Computed values

GW (G0W0 from HSE06) predicts that ZrSeTe (No. 24) (uniaxial [010] strain of +0.5%) has a calculated VBM–CBM gap of 2.3 eV. GW (G0W0 from HSE06) gives Ag₂ScAlS₂Te₂ (No. 5) a calculated VBM–CBM gap of 2.3 eV. PBEsol gives eta-AuSn₄ (No. 68) (uniaxial [100] strain of +1.2%) a calculated VBM–CBM gap of 0.0 eV. HSE06 predicts that TlInCdGeSe4 (I222) has a calculated VBM–CBM gap of 0.8 eV. LDA gives Cd4Sn2STe5 (P3m1) a calculated VBM–CBM gap of 0.0 eV. HSE06 gives SbInF₆ (No. 148) (-2.25% isotropic strain within the (0001) plane) (remark: doubtful: it relaxed to a cell whose proportions differ from the given one's by over 8%) a calculated VBM–CBM gap of 4.3 eV. PBE0 predicts that Bi₂Sb₄SeTe₈ (No. 156) (under +4.5% shear between [11̄00] and [112̄0]) has a calculated VBM–CBM gap of 0.9 eV. TM predicts that Na₂MnF₆ (No. 162) (nonmagnetic calculation) has a calculated VBM–CBM gap of 0.0 eV. SCAN+rVV10 gives NiRe₂O₈ (No. 147) (↑↑↓) a calculated VBM–CBM gap of 3.1 eV. r2SCAN predicts that Hg₇Cu (No. 139) (remark: doubtful: it relaxed to a cell whose proportions differ from the given one's by over 8%) has a calculated VBM–CBM gap of 0.0 eV. LAK gives cubic perovskite BaVO₃ (uniaxial [111] strain of -3%) a calculated VBM–CBM gap of 0.0 eV. HSE06 gives TaNi₆As (No. 123) a calculated VBM–CBM gap of 0.0 eV. PBEsol gives MgCdS₂ (No. 26) a calculated VBM–CBM gap of 2.1 eV. HSEsol predicts that MoCuCo (P21/m) (on the lattice of MoIrCo) has a calculated VBM–CBM gap of 0.0 eV. QSGW predicts that cubic Hf₃N₄ (No. 220) (-3% isotropic strain within the (110) plane) has a calculated VBM–CBM gap of 2.0 eV. Measurements on unstrained Hf3N4 (I-43d) find a band gap of 1.8 eV (at an unstated temperature, by x-ray absorption and emission). r²SCAN+SOC predicts that NiAs-type TiS has a calculated VBM–CBM gap of 0.0 eV. HSE06+D3(BJ) predicts that C₂N₂Se₃ (No. 62) (at a pressure of 2 GPa) has a calculated VBM–CBM gap of 2.7 eV. HSE06 predicts that AgInTe₂ (No. 4) has a calculated VBM–CBM gap of 0.7 eV. When AgInTe2 (I-42d) is measured, the band gap is 1.03 eV. PBEsol gives CaRhBr₆ (No. 148) a calculated VBM–CBM gap of 0.0 eV. rVV10 gives La₄Bi₃Te (No. 65) a calculated VBM–CBM gap of 0.0 eV. GW (G0W0 from PBE) gives GaAlPAs (No. 156) (-1.5% isotropic strain within the (0001) plane) a calculated VBM–CBM gap of 1.6 eV. r2SCAN gives NaBa₃Ta₂O₉ (No. 164) (under +1.8% shear between [11̄00] and [112̄0]) a calculated VBM–CBM gap of 0.0 eV. OFR2 gives Ca₅Au₄Ga (No. 123) (keeping the Ca₅Au₄Mg lattice) a calculated VBM–CBM gap of 0.0 eV. rev-vdW-DF2 predicts that Mg₂Cd₈S₆TeSe₃ (No. 6) (at a pressure of 4 GPa) has a calculated VBM–CBM gap of 0.8 eV.